compound	space group	system	method	remark	result	experiment
Ca2CuZn3	R-3m	-	MACE-MPA-0 (machine-learned potential)	-	elastic stiffness c44 25.59 GPa; VRH Poisson's ratio 0.292; polycrystalline P-wave velocity 4.200 km/s; polycrystalline transverse sound velocity 2.277 km/s; Debye temperature from elastic constants 280.1 K	-
Mo3Cr	Immm	+2% biaxial strain in the (001) plane, other dimensions held	r2SCAN	-	theoretical bandgap 0.0 eV	-
LiHf4InC2	P-6m2	-	SevenNet-0 (machine-learned potential)	-	lowest zone-centre optic mode frequency (negative when imaginary) 26.37 cm⁻¹	-
trigonal Ge2Bi2S5	P-3m1, #164	-	BEEF-vdW	-	formation energy from the elements -0.3 eV per atom	-
trigonal BaIn2H2	P-3m1, #164	-	PBEsol+D3(BJ)	-	electronic DOS in a window of about ±0.2 eV centered on the Fermi energy 0.044 states/eV per atom	-
monoclinic Ca4TeSF4	C2/m, #12	-	r2SCAN	-	effective mass of electrons 0.63 m_e	-
rhombohedral MgCd2Zn2O5	R3m, #160	+2% (10-10) biaxial strain	HSE06	-	strain perpendicular to the (10-10) plane -2.228 %	-
W2S3O3	C2/m	-	PBEsol	doubtful: the cell and its end members may not have kept one structure	formation energy referenced to the P4/nmm phases of WO3 and WS3 36.72 meV atom⁻¹	-
cubic Sr2SiGeO6	Fm-3m, #225	-	DD-r2SCANH	-	theoretical direct band gap 4.461 eV	-
Cs2CaI4	I4/mmm	-	PET-MAD-S 1.6 (machine-learned potential)	-	volume 52 Å^3/atom	-
orthorhombic TeO2	Fdd2, #43	[010] axis strained by +2%, remaining dimensions unchanged	HSE06	-	theoretical direct band gap 5.142 eV; strain energy 2.538 meV atom⁻¹; σ (uniaxial, tension positive) 2.812 GPa	unstrained TeO2 (alpha-TeO2 (paratellurite), P41212): smallest direct gap = 3.79 eV (powder, diffuse reflectance spectroscopy)
tetragonal NbPt4	I4/m, #87	-	LAK	-	electronic DOS in a window of about ±0.2 eV centered on the Fermi energy 0.948 states/eV per atom	-
orthorhombic KRbAg2O4	Amm2, #38	at a pressure of 2.5 GPa	r2SCAN	-	maximum first-shell O–neighbour separation r_max 2.004 angstrom; relative volume variation -10.83 %	-
monoclinic Pb2Mn2S3Te	Pm, #6	-	r2SCAN	not the ground state; doubtful	orientationally averaged effective hole mass (harmonic average) 0.396 m_e	-
CuAu-I GaAlAs2	-	-	LDA	-	formation energy from the elements -0.4 eV per atom	-
monoclinic Sr2MnMgO2Se2	Cm, #8	-	HSEsol	-	volume 21 Å^3/atom	-